First-principles data

According to DFT (LDA), ordered Rb₀.₅Li₀.₅TaO₃ (Fm-3m) (at the lattice parameters of CsLiTa₂O₆) has an average electron effective mass of 0.40 m₀.
As measured, GaN (hexagonal, P63mc) at ambient pressure has a band gap of 3.4 eV. According to GW (G₀W₀@PBE), gallium mononitride (at 10 GPa) has a calculated bandgap energy of 3.27 eV.
According to DFT-PBE, LiCuO (I4/mmm) (+1.12% shear strain between [110] and [001]) has a hole conductivity effective mass (directional harmonic mean) of 3.164 m₀, a strain-induced change in total energy of 0.107 meV/atom and a shear stress τ of 0.266 GPa.
When InFeCo2 (Fm-3m) is measured, a = 5.716 Å (diffraction). According to DFT-PBEsol, Heusler InFeCo₂ (Fm-3m) has a ρ_calc of 9.380 g/cm³, a nearest-neighbor distance averaged over all atoms of 2.550 Å, an a-axis lattice constant of 5.890 Å and an average In-site bond length (8 nearest neighbors) of 2.550 Å.